EAM (force field) predicts that Cu3Au-type AuAg3 has a lowest zone-center optical phonon frequency (negative if imaginary) of 98.61 cm-1.

When Mg0.5Zn0.5O (alloy, P63mc) is measured, the band gap is 4.5 eV (film). PBE gives ordered Mg0.5Zn0.5O in P3m1, trigonal ((0001) plane strained biaxially by +2.4%, remaining dimensions unchanged) a theoretical bandgap energy of 1.6 eV.

PBE+D3(BJ) gives Zr2SSeTe2 in P3m1, trigonal (sheared by +6.75% between the [11-20] and [1-100] axes) a density of states N(E) averaged over approximately EF ± 0.2 eV of 0.224 states/eV per atom, an elastic strain energy of 12.26 meV/atom and a shearing stress of 2.229 GPa.

GW (G0W0@PBE) predicts that ordered Ga0.5Al0.5Sb in P-4m2, tetragonal has a theoretical bandgap energy of 1.2 eV.

When P3N5 (Imm2) at ambient pressure is measured, the volume is 9.25 Å³/atom (diffraction). rev-vdW-DF2 gives γ-triphosphorus pentanitride in Imm2, orthorhombic (6 GPa) a volume per atom of 9 A^3/atom.

HSE06@PBE gives PbCdSe2 in R3m, rhombohedral (1 GPa) a theoretical Eg^dir of 2.162 eV.

LDA gives Sc2Ge2Te5 in P-3m1 (+2% biaxial strain in the (0001) plane) (remark: doubtful) an electron effective mass of 0.71 m₀.

PBEsol predicts that Fe2CoPdNi4 in Pmmm, orthorhombic (under uniaxial strain of -1.5% in the [010] direction) has a density of states N(E) averaged over approximately EF ± 0.2 eV of 0.698 states/eV per atom, a spin polarisation in the vicinity of the Fermi level of -58.09 %, a largest atomic spin magnetic moment of 2.837 μB, an elastic strain energy of 1.639 meV/atom and an applied uniaxial stress (σ > 0 for tension) of -3.084 GPa.

PBE+D3(BJ) predicts that ordered W0.5Mo0.5O2 in P-6m2, hexagonal ((0001) plane strained biaxially by -3%, remaining dimensions unchanged) has an electron effective mass of 0.68 m₀.

Experimentally, GeO2 (rutile, P42/mnm) at ambient pressure has a band gap of 4.68 eV (10 K, optical absorption). GW (G0W0@LDA) gives rutile GeO2 in P42/mnm (at 5 GPa) a theoretical Eg^dir of 3.991 eV.

bond-order (force field) predicts that wurtzite CdSe in P63mc (-3% uniaxial strain along [0001]) (remark: without LO-TO splitting) has an ω_max(Γ) of 232 cm-1.

PBE gives ordered AlAs0.5Sb0.5 in P-4m2, tetragonal an electron effective mass of 0.11 m₀.